Compound, Space group, Theory, Result, measured
orthorhombic strontium aluminate, "Ama2, no. 40", HSE06 hybrid DFT, lattice constant a 8.502 Å; lattice constant b 8.848 Å; lattice constant c 5.146 Å, -
hexagonal TbH3O3, P63/m, DFT (PBEsol), lattice constant a 6.284 Å; lattice constant c 3.508 Å; density 5.813 g/cm³; mean distance to the nearest neighbour 1.180 Å; shortest distance between two atoms 0.976 Å, "a = 6.315, c = 3.603 Å, density 5660 kg/m³ (hexagonal)"